| Formula | Symmetry | System | Functional | Remark | Result | measured |
|---|---|---|---|---|---|---|
| SiSb | P6₃/mmc, no. 194 | - | DFT (PBE) | doubtful | DOS within ~0.2 eV of EF 0.154 states/eV per atom; average vF 5.956 10⁵ m/s | - |
| NbWSe4 | - | sheet, on the lattice of NbWS4 | r2SCAN meta-GGA | - | DOS within ~0.2 eV of EF 0.589 states/eV per atom | - |
| iron boride FeB | Pnma, no. 62 | spins ferromagnetic | r2SCAN meta-GGA | - | DOS within ~0.2 eV of EF 0.602 states/eV per atom; spin polarisation of the electronic states near the Fermi level -32.47 %; largest on-site spin moment 1.900 Bohr magnetons | FeB (Pnma): ordered moment = 1.1 μB (for Fe, 4 K, magnetisation) |
| ordered TiS₀.₅Se₁.₅ | - | two-dimensional (2D) nanosheet, -1.5% uniaxial strain in its plane, at right angles to a shortest lattice vector | DFT (PBEsol) | doubtful | DOS within ~0.2 eV of EF 0.267 states/eV per atom | - |
| MoCoCuAl₆ intermetallic | I4mm, no. 107 | - | DFT (PBE) | - | DOS within ~0.2 eV of EF 0.448 states/eV per atom | - |
| CdSnS3 | R3m | +3% uniaxial strain along [1-100], other dimensions held | PBE+D3 | - | DOS within ~0.2 eV of EF 0.209 states/eV per atom | - |
| WZrS₃Se | P3m1, no. 156 | - | GFN1-xTB (tight binding) | doubtful: it relaxed to a cell whose proportions differ from the given one's by over 8% | DOS within ~0.2 eV of EF 0.247 states/eV per atom; VRH shear modulus G 23.68 GPa; isotropic Young's modulus in the Voigt–Reuss–Hill (VRH) scheme 62.37 GPa; c11 144.3 GPa; c12 53.43 GPa; c13 17.67 GPa | - |
| W₅Mo₂ intermetallic | Fmmm, no. 69 | +1.5% biaxial strain in the (001) plane | DFT (PBE) | - | DOS within ~0.2 eV of EF 0.501 states/eV per atom; energy difference ΔE with respect to the unstrained lattice 11.09 meV per atom; direction-averaged in-plane stress σip (positive for tension) 7.228 GPa | - |
| ordered SnCd₀.₅Zn₀.₅O₂ | P4/mmm, no. 123 | - | optB88-vdW | - | DOS within ~0.2 eV of EF 0.182 states/eV per atom | - |
| SrHg2 | P6/mmm | - | SCAN | - | DOS within ~0.2 eV of EF 0.543 states/eV per atom | - |
| zirconium vanadium nitride ZrVN₂ | P4/mmm, no. 123 | on the lattice of ZrTiN2 | DFT (PBE) | - | DOS within ~0.2 eV of EF 0.749 states/eV per atom; average vF 3.369 10⁵ m/s; spin polarisation of the electronic states near the Fermi level 52.91 %; VRH shear modulus G 133.6 GPa; isotropic Young's modulus in the Voigt–Reuss–Hill (VRH) scheme 331.2 GPa; c11 379.4 GPa | - |
| sodium yttrium scandium sulfide NaY₂ScS₄ | C2/m, no. 12 | +3% uniaxial strain along [010], other dimensions held | DFT (PBE) | doubtful: the average over energy may be far from the value at the Fermi level itself, and can even change the other way | DOS within ~0.2 eV of EF 0.370 states/eV per atom | - |